{"compound": "SrIrZn₂", "space_group": "R3m, rhombohedral", "system": "-1.5% equibiaxial strain in (0001)", "method": "HSE12s", "remark": "without LO-TO splitting", "maximum zone-center phonon frequency (no LO-TO splitting) [cm-1]": 239}
{"compound": "BaAg₂Si₂", "space_group": "I4/mmm, tetragonal", "method": "HSE06", "lowest optical-branch frequency at the BZ center (negative for an imaginary mode) [cm-1]": 72.56}
{"compound": "Ta₂W₂MoN₅", "space_group": "P3m1, trigonal", "system": "+1.6% [0001] uniaxial strain", "method": "r²SCAN", "density of states within about 0.2 eV of the Fermi energy [states/eV per atom]": 0.424, "strain energy [meV atom⁻¹]": 4.377, "uniaxial stress (tension positive) [GPa]": 8.533}
{"compound": "Ba2IrZnN", "space_group": "P4/mmm", "method": "PBEsol", "lattice parameter a [angstrom]": 5.699, "cell length c [angstrom]": 3.753, "mass per unit volume [g/cm³]": 7.442, "mean NN distance [angstrom]": 2.573}
{"compound": "Ca₂PtO₄", "space_group": "Imma, orthorhombic", "method": "r²SCAN", "CBM effective mass [m₀]": 1.06}
{"compound": "Na₂SiSO₆", "space_group": "R3, rhombohedral", "method": "r²SCAN", "static relative permittivity": 7.6}
{"compound": "Bi2OS2", "space_group": "P4/nmm", "system": "-1.5% biaxial strain in the (110) plane", "method": "MACE-MPA-0+D3(BJ) (machine-learned potential)", "remark": "without LO-TO splitting", "maximum zone-center phonon frequency (no LO-TO splitting) [cm-1]": 517}
{"compound": "NaSnAs", "space_group": "P3m1, trigonal", "method": "LDA", "calculated min. direct gap [eV]": 0.719, "expt.": "NaSnAs (P63mc): smallest direct gap 0.76 eV (powder, diffuse reflectance)"}
{"compound": "C49 hafnium disilicide", "space_group": "Cmcm, orthorhombic", "system": "P = 8 GPa", "method": "r²SCAN", "maximum first-shell Hf–neighbour separation r_max [angstrom]": 2.888, "volume strain εV [%]": -5.316}
{"compound": "HfMnAu₄", "space_group": "P4/mmm, tetragonal", "method": "MACE-MPA-0 (machine-learned potential)", "formation enthalpy [eV per atom]": -0.35}
{"compound": "Zn3CdS2Se2", "space_group": "Cm", "method": "rev-vdW-DF2", "directionally averaged hole effective mass (harmonic mean) [m₀]": 0.281, "maximum phonon frequency at Γ (simulation cell) [cm-1]": 303.9, "energy of mixing ΔE_mix (reference states: Cd₂SSe and Zn₂SSe, both in space group Cm) [meV atom⁻¹]": 11.20}
{"compound": "C40 CrSi2", "space_group": "P6222", "method": "PBEsol", "lowest optical-branch frequency at the BZ center (negative for an imaginary mode) [cm-1]": 205.3, "Tr(κL)/3 at 300 K [W/m-K]": 24.73, "κph(300 K) perpendicular to the c axis [W/m-K]": 22.24, "phonon thermal conductivity along the c-axis at 300 K [W/m-K]": 29.71, "mean phonon thermal conductivity κph at 300 K, excluding phonon-isotope scattering [W/m-K]": 26.13, "expt.": "thermal conductivity 6.28 W/(m K), thermal conductivity 10.5 W/(m K) (single crystal, in the basal plane, 300 K, less the electrons' part), thermal conductivity 14.5 W/(m K) (single crystal, along c, 300 K, less the electrons' part)"}
{"compound": "WMo₂Si₆", "space_group": "C222, orthorhombic", "method": "PET-OMAD-S (machine-learned potential)", "arithmetic mean of the Voigt and Reuss shear moduli [GPa]": 134.3, "isotropic Young's modulus in the Voigt–Reuss–Hill (VRH) scheme [GPa]": 331.0, "VRH Poisson's ratio": 0.233, "polycrystalline P-wave velocity [km s⁻¹]": 7.129, "transverse elastic wave velocity in the polycrystal [km s⁻¹]": 4.209, "elastic Debye temperature θD [K]": 586.8}
{"compound": "Al₇P₄Sb₃", "space_group": "R3m, rhombohedral", "method": "r²SCAN", "CBM effective mass [m₀]": 0.37}
{"compound": "In₂GaAsP₂", "space_group": "Cm, monoclinic", "method": "r²SCAN", "volume [Å3/atom]": 22.9}
{"compound": "Ti₂PdNi₃Al₂", "space_group": "P4̄m2, tetragonal", "method": "LDA", "density of states within about 0.2 eV of the Fermi energy [states/eV per atom]": 0.832}